DFT results

Within r2SCAN, delafossite CuInO2 (R-3m) is found to have an average volume per atom of 14 Å³/atom. Experimentally, it has a volume of 13.60 Å³/atom (diffraction). Within r2SCAN, tetragonal CaCl2F8 (No. 97) is found to have an average volume per atom of 14 Å³/atom. Within r²SCAN+rVV10, monoclinic Li2PdI6 (No. 12) is found to have an average volume per atom of 34 Å³/atom. Within r2SCAN, orthorhombic KPt3(CN)7 (No. 20) is found to have an average volume per atom of 19 Å³/atom. NbOCl2 (C2) was studied in vdW-DF-cx, where its average volume per atom equals 21 Å³/atom. Tl3PbBr5 (P212121) was studied in r²SCAN+rVV10, where its average volume per atom equals 32 Å³/atom. In experiments on it, the volume is 33.08 Å³/atom (diffraction). Within r2SCAN, YbCdPb (P-62m) is found to have an average volume per atom of 27 Å³/atom. Within r²SCAN+rVV10, rhombohedral Au3ScCl6 (No. 148) is found to have an average volume per atom of 24 Å³/atom. Within r²SCANh, hexagonal Li4SrBi2 (No. 194) is found to have an average volume per atom of 25 Å³/atom. Within r2SCAN, tetragonal Ce2MgNi2 (No. 127) is found to have an average volume per atom of 20 Å³/atom. anti-Ruddlesden–Popper Ca4Bi2O was studied in r²SCAN+rVV10, where its average volume per atom equals 26 Å³/atom. Within r²SCAN+rVV10, tetragonal CsRbTe (No. 129) is found to have an average volume per atom of 49 Å³/atom. Within r2SCAN, LuPt2Ga2 (I4/mmm) is found to have an average volume per atom of 18 Å³/atom. Within HSE06, BaGaSiH (P3m1) is found to have an average volume per atom of 21 Å³/atom. Experiment gives it a volume of 21.11 Å³/atom (diffraction). Within r2SCAN, cubic Li2IrSn (No. 216) is found to have an average volume per atom of 15 Å³/atom. Within r2SCAN, hexagonal zirconium (Zr) (No. 194) is found to have an average volume per atom of 23 Å³/atom. As measured, Zr (Im-3m) has a volume of 23.72 Å³/atom (diffraction).